Mg3BN3 (P4/mmm, #123), -1% strain applied along the [001] axis by DFT-HSE06 => calculated lowest direct band-gap energy E_dir 1.414 eV
LiLaSrSSe2 (Cmcm, #63) by DFT-PBEsol => static dielectric constant κ 15.1
HgCa2Ge (Fm-3m, #225) by DFT-HSE06 (remark: without LO-TO splitting) => highest phonon wavenumber at q = 0 (without LO–TO splitting) 181 1/cm
TaPt2 (Cmcm), +0.75% uniaxial strain along [100] by DFT-HSE06 (remark: without LO-TO splitting) => highest phonon wavenumber at q = 0 (without LO–TO splitting) 182 1/cm
InS (R-3m, #166), (0001) biaxial strain, ε = -2% by PET-OMAD-S+D3(BJ) (machine-learned potential) (remark: without LO-TO splitting) => highest phonon wavenumber at q = 0 (without LO–TO splitting) 327 1/cm; vs observed: unstrained InS (Pnnm): highest zone-centre phonon 317.6 cm⁻¹ (single crystal, 300 K, Raman scattering)
KHS (P21/m, #11) by r2SCAN+D3(BJ) => static dielectric constant κ 5.5
AlAgS2 (P3m1, #156) by SOGGA => relative energy E_rel (reference: I-42d structure) -0.19 meV/atom
Ca2Fe3CoSi4 (C222) by PET-OMat-S (machine-learned potential) => enthalpy of formation -0.50 eV atom⁻¹
AgZnAu10 (C2/m, #12) by DFT-PBEsol => mean density of states in a window of roughly ±0.4 eV centred on EF 0.282 states/eV per atom, modulus of rigidity (Hill average) 29.76 GPa, Young's modulus (Voigt–Reuss–Hill average) 84.22 GPa, highest Gamma-point phonon wavenumber of the calculated cell 164.8 1/cm, mixing enthalpy with respect to Cmmm Au5Ag and Cmmm Au5Zn -0.757 meV/atom, Hill-averaged Poisson ratio 0.415
AlZnAgSc (F-43m, #216), (001) biaxial strain, ε = +1% by OFR2 => average vF 8.036 10⁵ m/s, strain-induced change in total energy 0.671 meV/atom, mean biaxial stress (tension positive) 0.674 GPa
Mg2CdZn3Se6 (P3m1) by DFT-PBEsol => V/N 24.5 Å^3/atom
Mo4W5 (I4/mmm, #139) by PET-OMAD-S (machine-learned potential) => frequency of the lowest Γ-point optical mode (negative values denote imaginary frequencies) 117.6 1/cm
GaW2 (Fmmm, #69) by SG4 => calculated band gap 0.00 eV
Mn4GaAl (Cmmm), -1.2% biaxial strain in the (001) plane by DFT-r2SCAN (remark: without LO-TO splitting) => highest phonon wavenumber at q = 0 (without LO–TO splitting) 383 1/cm
SnPtTa6 (Pm-3, #200) by SevenNet-0 (machine-learned potential) => V/N 18.3 Å^3/atom
Ni2PtW (I-4m2, #119) by DFT-PBEsol => frequency of the lowest Γ-point optical mode (negative values denote imaginary frequencies) 144.5 1/cm, phonon-limited in-plane resistivity ρab at 300 K 19.48 μΩ cm, ρc (phonon-limited, 300 K) 57.42 μΩ cm, electron-phonon coupling constant λ 0.407, electronic MFP λe (T = 300 K) 5.479 nm
Al2Sc2GaN5 (C2, #5) by HISS => V/N 12.0 Å^3/atom
CaNaCsH4 (I4mm, #107) by DFT-HSE06 => calculated band gap 3.87 eV
PdNiPt8 (P4/m, #83), (001) biaxial strain, ε = +1.6% by DFT-HSE06 => magnetic moment 0.55 μB/atom
SnHfSi2O8 (I-4m2, #119) by DFT-HSE06 => calculated band gap 4.85 eV
9R-BaRuO3 (R-3m), -3.6% uniaxial strain along [11-20], other dimensions held by DFT-PBEsol => strain-induced change in total energy 11.37 meV/atom, uniaxial stress (+ tensile, − compressive) -7.878 GPa
In2PtCa (Cmcm, #63) by SG4 => mean density of states in a window of roughly ±0.4 eV centred on EF 0.403 states/eV per atom
Al2NP (Pmn21), -1.5% biaxial strain in the (001) plane by PET-OMAD-S (machine-learned potential) => strain-induced change in total energy 5.790 meV/atom, mean biaxial stress (tension positive) -4.341 GPa
Sc2SSe2 (C2/m, #12) by PET-MAD-S 1.6 (machine-learned potential) => frequency of the lowest Γ-point optical mode (negative values denote imaginary frequencies) 103.3 1/cm, directionally averaged lattice thermal conductivity κL at 300 K 4.764 W/mK, average lattice thermal conductivity of the isotopically pure crystal at 300 K 4.837 W/mK
NbTaLa2Se8 (C2, #5) by DFT-HSE06 => calculated band gap 0.63 eV
Li2AlIrO4 (P2/m), +2% biaxial strain in the (100) plane by DFT-PBEsol (remark: without LO-TO splitting) => highest phonon wavenumber at q = 0 (without LO–TO splitting) 589 1/cm
Al4GaN2As3 (R3m, #160), (0001) biaxial strain, ε = +0.75% by DFT-r2SCAN (remark: without LO-TO splitting) => highest phonon wavenumber at q = 0 (without LO–TO splitting) 717 1/cm
PtZr2S6 (P-3m1, #164), +2% strain applied along the [1-100] axis by rVV10 => frequency of the lowest Γ-point optical mode (negative values denote imaginary frequencies) 26.97 1/cm
ZrTi2C (P63/mmc, #194) by DFT-PBEsol => mean density of states in a window of roughly ±0.2 eV centred on EF 0.687 states/eV per atom
BaCdGaGe2 (I-4m2) by DFT-HSE06 => mean density of states in a window of roughly ±0.2 eV centred on EF 0.244 states/eV per atom
AlGa5N4As2 (P3m1, #156) by BEEF-vdW => mean density of states in a window of roughly ±0.4 eV centred on EF 0.118 states/eV per atom
BSi2As (I-42d, #122), (001) biaxial strain, ε = +0.75% by B3PW91 => calculated lowest direct band-gap energy E_dir 1.088 eV, strain-induced change in total energy 1.270 meV/atom, mean biaxial stress (tension positive) 1.735 GPa